Simulation summary

With RS-DDH, we obtain for tetragonal B2 Pb1 S4 (I422, #97) a calculated Eg (direct) of 3.491 eV.

With DFT (PBEsol), we obtain for tetragonal SrLaFe2O5 (strontium lanthanum iron oxide) (P4/mmm, #123) an elastic tensor component C13 of 74.00 GPa, an elastic tensor component C33 of 180.1 GPa, an elastic tensor component C44 of 61.70 GPa, a largest on-site spin moment of 2.825 Bohr magnetons, a Voigt-Reuss-Hill Poisson ratio ν_VRH of 0.266 and a longitudinal sound velocity vl (polycrystalline) of 5.944 km s⁻¹.

Calculations on orthorhombic PbMg2ZnTe4 (lead magnesium zinc telluride) (Pmm2, #25) (using the HgMg2ZnTe4 cell parameters) with DFT (r2SCAN) yield a calculated Eg (direct) of 1.621 eV.

With hybrid DFT (HSE06), we obtain for rhombohedral Sr2BiI (strontium bismuth iodide) (R-3m, #166) an electron effective mass of 0.19 m0.

With PBE0, we obtain for monoclinic Mn3FeSn2F12 (manganese iron tin fluoride) (C2, #5) a largest on-site spin moment of 4.428 Bohr magnetons.

Calculations on hexagonal Sn3ZnN2 (tin zinc nitride) (P6_3/mmc, #194) with PET-MAD-S 1.6 (machine-learned potential) yield a lowest optical phonon frequency at Γ (imaginary shown as negative) of -167.1 cm^-1.

With r2SCAN+rVV10, we obtain for monoclinic Hf1 Pt1 S2 Se2 (Cm, #8) a formation energy per atom of -1.0 eV per atom.

Calculations on antiperovskite Ba3SnO with DFT (r2SCAN) yield a volume per atom of 33 Å^3/atom. When it is measured, the volume is 32.34 Å³/atom (diffraction).

Calculations on orthorhombic Hf1 O4 Si1 (Cmmm, #65) with DFT (LDA) yield a reciprocal of the direction-averaged inverse hole effective mass of 1.749 m0.

Calculations on tetragonal Ba2Ga3Al4Ge (barium gallium aluminum germanide) (P-4m2, #115) (ε_biax = +1.5% in the (001) plane) with PET-MAD-S 1.6 (machine-learned potential) yield a volume per atom of 23 Å^3/atom.

Calculations on monoclinic LiCdInSe3 (lithium cadmium indium selenide) (Cm, #8) (ε_biax = +3% in the (010) plane) with hybrid DFT (HSE06) yield a volume per atom of 28 Å^3/atom.

Calculations on Hf2Ti2NbN5 (R-3m) with HISS yield a density of states within about 0.2 eV of the Fermi energy of 0.253 states/eV per atom.

With DFT (PBEsol), we obtain for K2SI3Br3 (Fmm2) an electron effective mass of 0.21 m0.

With DFT (r2SCAN), we obtain for tetragonal Cr2FeGaN (chromium iron gallium nitride) (P4/mmm, #123) a magnetic moment per atom of 1.5 μB per atom.

Calculations on Gd2CN2O2 (P-3m1) with HSE06+BSE (remark: doubtful) yield a binding energy E_bind of the lowest momentum-direct exciton of 0.679 eV and a RI at 589 nm (incl. excitons) of 2.058.

Calculations on tetragonal Pt-Hg-In compound Pt3HgIn2 (P4/mmm, #123) with PET-MAD-S 1.6 (machine-learned potential) yield a formation energy per atom of -0.3 eV per atom.